Crystal & Symmetry & Case & Method & Remark & ω_max(Γ) [cm-1] & experimental value \\
\hline
In4BP2Sb3 & R3m & - & GGA-PBEsol & without LO-TO splitting & 655 & - \\
tetragonal CuRbSe & I4/mmm & - & r²SCAN & without LO-TO splitting & 326 & - \\
tetragonal Ni2Zr2Y & I4/mmm & - & HSE06 & without LO-TO splitting & 260 & - \\
MnFe2In & Fm-3m & - & GGA-PBEsol & not the ground state; doubtful: the cells may be in different spin or electronic states, so their differences needn't come from the stated change; without LO-TO splitting & 261 & - \\
tetragonal SnCdCuAgTe4 & I-4 & - & GGA-PBEsol & without LO-TO splitting & 181 & - \\
cubic RuTiK2C6 & Fm-3m & - & GGA-PBEsol & without LO-TO splitting & 778 & - \\
rhombohedral Mn & R-3m & +2% (0001) biaxial strain & HSE06 & without LO-TO splitting & 274 & - \\
orthorhombic AlGaCuZr & Pmmm & - & HSE06 & without LO-TO splitting & 331 & - \\
trigonal VSnAsO6 & P312 & - & GGA-PBEsol & not the ground state; without LO-TO splitting & 585 & - \\
orthorhombic TlNa4I5 & Immm & - & GGA-PBEsol & without LO-TO splitting & 156 & - \\
tetragonal CdSe & P4_2/mnm & shear strain of +1.2% between the [110] and [001] directions & WC & without LO-TO splitting & 206 & - \\
rhombohedral ordered GeS0.2Se0.4Te0.4 & R3m & - & GGA-PBEsol & without LO-TO splitting & 226 & - \\
monoclinic SiO2 & P2_1/c & - & r²SCAN+D3(BJ)-ATM & without LO-TO splitting & 1217 & SiO2 (rutile (stishovite), P42/mnm): highest zone-centre phonon = 967 cm⁻¹ (Raman scattering) \\
hexagonal VZr2C & P-6m2 & - & GGA-PBEsol & without LO-TO splitting & 604 & - \\
triclinic ordered InAl0.5Ga0.5Se3 & P1 & pressure: 4 GPa & r²SCAN & without LO-TO splitting & 422 & - \\
8H-SiC & - & under uniaxial strain of +3% in the [0001] direction & GGA-PBEsol & without LO-TO splitting & 893 & unstrained SiC (3-layer polytype, F-43m): highest zone-centre phonon = 795 cm⁻¹ (Raman) \\
tetragonal Al2LiHf3 & P4/mmm & - & r²SCAN & without LO-TO splitting & 382 & - \\
tetragonal CdCuAgSiSe4 & I-4 & keeping the AgCuZnSiSe4 lattice & GGA-PBEsol & without LO-TO splitting & 429 & - \\
tetragonal AlPt2Zr2Sb & I-42d & - & GGA-PBEsol & without LO-TO splitting & 304 & - \\
tetragonal Ni2VSi2 & P4/mbm & - & GGA-PBEsol & without LO-TO splitting & 422 & - \\
TaAgCu4 & F-43m & - & SevenNet-l3i5 (machine-learned potential) & without LO-TO splitting & 348 & - \\
SiGe4C & P3m1 & - & LDA & without LO-TO splitting & 653 & - \\
GeSi2C2Sn & I-4m2 & - & HSE06 & without LO-TO splitting & 674 & - \\
orthorhombic CdBe2SSe2 & Cmc2_1 & - & PBE0 & without LO-TO splitting & 534 & - \\
FrRb2Ag3As2 & R-3m & - & r²SCAN & without LO-TO splitting & 229 & - \\
Ti3Pt & Pm-3n & - & HSE06 & without LO-TO splitting & 307 & - \\
B2NP & Pmn21 & -1.5% uniaxial strain along [010] & r²SCAN & without LO-TO splitting & 1017 & - \\
CuSiAsS & R3m & - & r²SCAN & without LO-TO splitting & 561 & - \\
rhombohedral GaTiO3 & R-3 & - & MACE-MPA-0 (machine-learned potential) & without LO-TO splitting & 591 & - \\
orthorhombic AlAg2La2 & Immm & - & HSE06 & without LO-TO splitting & 222 & - \\
cubic Cs3SeO4F & P-43m & - & PBEsol+D4 & without LO-TO splitting & 826 & - \\
GeSSe & I212121 & - & r²SCAN & without LO-TO splitting & 382 & - \\